Task: estimate the PBEsol+D3 result for InAl2Sb3(100) surface in C2, No. 5 (6.7 Å thick).
Answer: electron affinity 4.6 eV

Task: estimate the DFT-PBEsol result for PdPt3Te7Se in P1.
Answer: enthalpy of mixing ΔH_mix from the R-3 end members PdPt3Se8 and PdPt3Te8 4.363 meV per atom, Poisson's ratio (Voigt–Reuss–Hill average) 0.358, aggregate compressional wave velocity VP 3.876 km/s, transverse elastic wave velocity in the polycrystal 1.821 km/s and Debye temperature derived from elastic moduli 214.0 K

Q: What does AM05 give for the (110) surface of YScN2 in I41/amd (6.6 Å film)?
A: The ionisation energy is 2.8 eV.

Q: What does PET-OMAD-S (machine-learned potential) give for neutral interstitial He in NiAu4Ag in P4/mmm, No. 123 (relative to the pure elements, supercell of 24 atoms)?
A: The ΔEf is 4.1 eV.

Q: What does DFT-PBEsol give for silver zinc tin sulfide in I-42m, No. 121?
A: The calculated energy gap between occupied and unoccupied states is 0.123 eV and the calculated largest gap near EF is 0.381 eV.

Task: estimate the DFT-HSE06 result for MnFe2Ni3(100) surface in P4/nmm, No. 129 (5.2 Å thick).
Answer: work function 4.4 eV

Q: What does DFT-HSE06 give for InAu2SnBi(010) surface in C2/m, No. 12 (8.9 Å thick)?
A: The work function is 4.3 eV.

Task: estimate the vdW-DF-cx result for CaScSe2(100) surface in P4/nmm, No. 129 (4.0 Å thick).
Answer: DOS within ~0.2 eV of EF 0.591 states/eV per atom

Q: What does SevenNet-0 (machine-learned potential) give for BaCuCrTe3 in P21/m, No. 11?
A: The incompressibility is 37 GPa.

Q: What does DFT-HSE06 give for Zr incorporated on the Cd sublattice in chalcopyrite cadmium silicon arsenide (1 in every 8 substituted)?
A: The calculated largest gap near EF is 0.655 eV, the calculated energy gap between occupied and unoccupied states is 0.386 eV, the total magnetization of the cell is 2 μ_B and the maximum spin magnetic moment on a single atom is 0.945 μ_B.
Experiment gives undoped CdSiAs2 (chalcopyrite, I-42d) a band gap of 1.55 eV.

Q: What does DFT-r2SCAN give for Ca2MnN3 in P-1, No. 2?
A: The DOS within ~0.4 eV of EF is 0.222 states/eV per atom, the near-EF spin polarization is 89.36 % and the maximum spin magnetic moment on a single atom is 0.785 μ_B.

Q: What does DD-r2SCANH give for Ta incorporated on the Ti sublattice (site 3 of 3) in layered lithium trititanate (1 in every 12 substituted) (remark: doubtful)?
A: The total magnetization of the cell is 0.000 μ_B and the maximum spin magnetic moment on a single atom is 0.259 μ_B.

Q: What does DFT-r2SCAN give for the (100) surface of CrSnO4 in I-4m2 (3.8 Å film)?
A: The magnetic moment per atom is 0.3 μB per atom.

Q: What does CAM-B3LYP give for CuSiO3 in Pmma (remark: not the ground state; doubtful)?
A: The calculated largest gap near EF is 6.973 eV.
In experiments on CuSiO3 (dehydrated dioptase, R-3), the band gap is 3.52 eV (powder, 300 K, UV-VIS reflectance).

Task: estimate the TM result for a neutral Zn-on-Ga antisite defect in IrZnGa4 in I4/mcm, No. 140 (relative to the pure elements, supercell of 24 atoms) (remark: doubtful: it includes the strain energy of another functional's geometry).
Answer: ΔEf 0.5 eV

Task: estimate the DFT-r2SCAN result for CrAl(101) surface in P4/nmm, No. 129 (10.6 Å thick).
Answer: work function 3.8 eV